Simulation summary

When Zn₂GeS₄ (I-42m) is calculated with r2SCAN+rVV10, the formation energy is -0.72 eV/atom. We ran r2SCAN+U on MnFe3O5 (Cmcm) and found that its formation energy is -1.69 eV/atom. We ran DFT (r2SCAN) on SrSi₆N₈ (Imm2) and found that its formation energy is -1.30 eV/atom. We ran r2SCAN+U on Mn3Al2Si3O12 (Ia-3d) and found that its formation energy is -2.90 eV/atom. In experiments on it, the formation enthalpy is -5695 kJ/mol (polycrystal). We ran r2SCAN+U on Ni₂Te₃O₈ (C2/c) and found that its formation energy is -1.23 eV/atom. When ZrCuSn2 (P4/nmm) is calculated with DFT (r2SCAN), the formation energy is -0.33 eV/atom. We ran DFT (r2SCAN) on Sc₆Ni₂Al (Immm) and found that its formation energy is -0.37 eV/atom. We ran DFT (r2SCAN) on Y4SeS5 (C2/m) and found that its formation energy is -2.29 eV/atom.